DFT results

Compound; Space group; Theory; Result; experimental value
K3LiPtO4; C2/c; r²SCAN; "hole mass (at 23° from [101]) 10 m_e; hole mass (along b) 21 m_e"; -
Ra2SrOsO6; I4/m, #87; r²SCAN; net magnetic moment 0.00 μB per atom; -
YBiHgO4; C2/m, #12; HSE06; "computed least direct gap 3.18 eV; computed band gap with spin-orbit coupling 2.89 eV; computed least direct gap with spin-orbit coupling 3.08 eV"; -
LiLa2NpS6; P21/c, #14; r²SCAN; "hole mass (at 6° from the normal to the ab plane) 12 m_e; hole mass (along b) 16 m_e; hole mass (at 6° from a) 32 m_e"; -
Cs2PoO3; P321; r2SCAN+rVV10; "electrons per atom (filled shells, Cs 5p) 5.9; band centre from the valence band top (filled shells, Cs 5p) -6.66 eV; electrons per atom (filled shells, Po 6p) 2.1; band centre from the valence band top (filled shells, Po 6p) -2.99 eV; electrons per atom (filled shells, O 2p) 5.1; band centre from the valence band top (filled shells, O 2p) -1.14 eV"; -
La2Ni4GeAs3; P-4m2; r²SCAN; "states at the Fermi level per eV per atom of its element (La 5d) 0.42; states at the Fermi level per eV per atom of its element (La 4f) 0.096; states at the Fermi level per eV per atom of its element (Ni 3d) 0.65; states at the Fermi level per eV per atom of its element (Ge 4s) 0.083; states at the Fermi level per eV per atom of its element (Ge 4p) 0.28; states at the Fermi level per eV per atom of its element (As 4s) 0.036"; -
CsAlW2O8 (cesium aluminum tungstate); P-3m1, #164; r²SCAN; distance to the next valence band 0.03 eV; -
Ca5Ga2; Ibam, #72; r²SCAN; "permittivity at 633 nm (ε1) -5.2; permittivity at 633 nm (ε2) 18"; -
YPt2In2; P4/nmm, #129; r²SCAN; "plasma frequency 4.31 eV; rms Fermi velocity 5.90 ×10⁵ m/s; resistivity times mean free path 16.3 ×10⁻¹⁶ Ω m²; lowest plasma frequency 2.52 eV; highest plasma frequency 4.97 eV; resistivity times mean free path along best axis 12.2 ×10⁻¹⁶ Ω m²"; -
YRu2B2; Fddd, #70; r²SCAN; "interband ε2 (3 eV) 15; interband ε2 (5 eV) 9.7"; -
Pd4Au2Bi3; C2/m, #12; r²SCAN; "permittivity at 633 nm (ε1) -8.0; permittivity at 633 nm (ε2) 23"; -
Sn4Se3S; Pmn21, #31; r2SCAN+rVV10; "computed least direct gap 0.49 eV; computed band gap with spin-orbit coupling 0.40 eV"; Sn4Se3S (alloy, Pnma): band gap 0.94 eV (300 K)
La2Ir3PdAl4; P-4m2; r²SCAN; states at Fermi level with spin-orbit coupling 0.59 per eV per atom; -
C10H12I8N2Te; C2/c, #15; r2SCAN+rVV10; "nearest neighbours (H–N) 1.02 Å; nearest neighbours (C–H) 1.08 Å; nearest neighbours (H–I) 2.84 Å; nearest neighbours (I–I) 2.84 Å; nearest neighbours (Te–I) 2.87 Å"; -
CaZn11Ge; C2/m, #12; r²SCAN; "unscreened plasma energy of free electrons 5.71 eV; least unscreened plasma energy over polarisations 5.04 eV; lowest plasmon 12.34 eV; plasmonic quality −ε1/ε2 at 633 nm 0.72; sunlight absorbed by an opaque piece 23 %; daylight through a 10 nm film 12 %"; -
Cu7Zn2Al2; Imm2, #44; r²SCAN; "mean Bader basin volume (Cu) 14.1 Å³; mean Bader basin volume (Zn) 12.8 Å³; mean Bader basin volume (Al) 8.1 Å³"; -